{"formula": "hafnium niobium nitride (HfNb₃N₄)", "sg": "Pmm2", "xc": "PET-OMat-S (machine-learned potential)", "volume [Å³ per atom]": 11.1}
{"formula": "Ru2IrNi", "sg": "P2/m", "case": "at 10 GPa", "xc": "DFT (PBE)", "volume [Å³ per atom]": 12.9}
{"formula": "Nb5MoN6", "sg": "Amm2", "case": "+2% uniaxial strain along [010]", "xc": "PET-OMAD-S (machine-learned potential)", "volume [Å³ per atom]": 10.4}
{"formula": "Hg₅S₃SeTe", "sg": "Imm2", "case": "pressure: 8 GPa", "xc": "Stillinger-Weber (force field)", "volume [Å³ per atom]": 24.3}
{"formula": "rock-salt aluminium nitride", "xc": "WC", "volume [Å³ per atom]": 8.4, "experiment": "AlN (P63mc): volume 10.43 Å³/atom (diffraction)"}
{"formula": "MgLu₂Ta intermetallic", "sg": "Fm-3m", "xc": "MACE-MPA-0 (machine-learned potential)", "volume [Å³ per atom]": 24.1}
{"formula": "GaAl3N4", "sg": "P-43m", "case": "at 16 GPa", "xc": "DFT (PBEsol)", "volume [Å³ per atom]": 10.0}
{"formula": "GeBiSbSe4", "sg": "I-4m2", "xc": "PET-OMat-S (machine-learned potential)", "volume [Å³ per atom]": 27.4}